DFT results

When RhKF6 (No. 148) (under biaxial strain of +1% in the (10-10) plane) is calculated with DFT-LDA, the net moment is 0.2 μB per atom. We ran WC on HfAgZn2 (Fm-3m) and found that its density of states within about 0.2 eV of the Fermi level is 0.465 states/eV per atom and its mean Fermi velocity is 5.180 10⁵ m/s. We ran PBEsol+SOC on L10 PtCo (-2.25% biaxial (001) strain at constant perpendicular cell length) and found that its density of states within about 0.2 eV of the Fermi level is 1.054 states/eV per atom, its largest spin moment on one atom is 1.702 μB and its largest orbital moment on one atom, in size is 0.081 μB. As measured, PtCo (P4/mmm) has an ordered moment of 1.7 μB (for Co, on a powder). We ran PET-OMat-S (machine-learned potential) on CuInSe2 (Ima2) (C2 order) and found that its energy of formation is -0.4 eV per atom. In the lab, CuInSe2 (I-42d) shows a formation enthalpy of -200 kJ/mol, or -0.52 eV/atom.